Formula; Space group; Case; Functional; Remark; Result; lab value
TaNb₃; Fm3̄m; -; DFT (PBE); -; "density of states within about 0.2 eV of the Fermi level 1.506 states/eV per atom; mean Fermi velocity 5.219 10⁵ m/s"; -
(100) PbSbO₂Br surface; I4mm; 7.9 Å thick; DFT (PBE); -; surface energy 0.29 J/m²; -
LaB₂O₄Cl; P1̄; -; r2SCAN meta-GGA; -; "lattice constant a 4.240 Å; lattice constant b 6.625 Å; lattice constant c 8.179 Å; density 3.988 g/cm³; mean distance to the nearest neighbour 1.670 Å; mean distance from Cl to its nearest neighbour 2.854 Å"; a = 4.235, b = 6.622, c = 8.193 Å (diffraction, on the paper's own axes)
LuScNi₂Sb₂; R3m; -; DFT (PBEsol); -; lowest optical phonon at the zone centre (negative if imaginary) 107.1 cm⁻¹; -
(110) rock-salt thallium bromide surface; -; 9.3 Å thick; PW91; -; electron affinity 2.69 eV; -
Ga3Sc2AlP3N3; Cm; -; HSEsol; -; calculated band gap 2.20 eV; -
In6Se5S; Cm; -; DFT-LDA; -; mean electron effective mass 0.07 electron masses; -
InTe; I4/mcm; -; PET-OMAD-S (machine-learned potential); -; volume 30.6 Å³ per atom; InTe (Fm-3m): volume = 29.22 Å³/atom (diffraction)
HfTa₃O₈; Pmmm; -; DFT (PBEsol); -; volume 11.9 Å³ per atom; -
YTaSe₃S₃; Pm; -; SevenNet-0 (machine-learned potential); doubtful: it includes the strain energy of another functional's geometry; formation energy -0.91 eV per atom; -
LaAlRu; Imma; neutral Al-on-Ru antisite, under +2.25% of biaxial strain in the (001) plane (on the ordered crystal's own axes), 24-atom cell; DFT (PBE); -; density of states within about 0.4 eV of the Fermi level 0.695 states/eV per atom; -
InGaAl2As2Sb2; Pm; -; r2SCAN meta-GGA; -; bulk modulus 57 GPa; -
Ga₂ScN₃; P6₃mc; neutral missing gallium atom (site 1 of 2), supercell size: 48 atoms, reference: pure elements; SevenNet-0 (machine-learned potential); -; formation energy 6.22 eV; -
cubic niobium carbide; -; -; DFT (PBE); -; formation energy -0.61 eV per atom; formation enthalpy = -140.6 kJ/mol (face-centred cubic)
(110) cubic magnesium silicide surface; -; 4.5 Å thick; DFT (PBEsol); -; calculated smallest direct gap 0.527 eV; bulk Mg2Si (Fm-3m): smallest direct gap = 2.17 eV
InAlPAs; Pm; tin atom occupying an arsenic lattice site (site 2 of 3), substitution level 1/6; DFT (PBE); -; "lattice constant a 5.892 Å; lattice constant b 4.123 Å; lattice constant c 12.50 Å; mean distance from the doped site to its 4 nearest neighbours 2.717 Å; change in volume per atom 2.093 %"; -
beta-GaS; P63/mmc; -; r2SCAN+rVV10; -; hole mass (harmonic mean over directions) 0.413 m_e; -
soda niter (sodium nitrate); -; mercury atom occupying a sodium lattice site, substitution level 1/8; PBE+D3; -; "net spin moment of the cell 1 μB; largest spin moment on one atom 0.436 μB"; -
SnHfO₃; R3̄; two-dimensional (2D) nanosheet, number of layers: 1; rev-vdW-DF2; -; formation energy -2.73 eV per atom; -
(100) YRh₂Si₂ surface; I4/mmm; 4.0 Å thick; DFT-LDA; doubtful: it includes the strain energy of another functional's geometry; surface energy 2.30 J/m²; -
BAs; P-6m2; Ge substituting for As (site 1 of 2), 25% Ge; rev-vdW-DF2; -; "lattice constant a 3.429 Å; lattice constant c 6.278 Å; mean distance from the doped site to its 3 nearest neighbours 1.980 Å; change in volume per atom -12.81 %"; -
PdTa₂S₄Se₂; -; arsenic atom occupying a selenium lattice site (10-fold site) in a sheet, As doping level: 16.7%; r2SCAN meta-GGA; -; density of states within about 0.4 eV of the Fermi level 0.238 states/eV per atom; -
Ti₃CrN₄; Pm3̄m; chlorine atom occupying a nitrogen lattice site (next to 6 Ti), Cl doping level: 25%; DFT (PBEsol); -; "lattice constant a 4.392 Å; mean distance from the doped site to its 6 nearest neighbours 2.241 Å; change in volume per atom 16.34 %"; -
CsRbSnCl₆; F4̄3m; -; DFT (PBEsol); -; mean electron effective mass 0.52 electron masses; -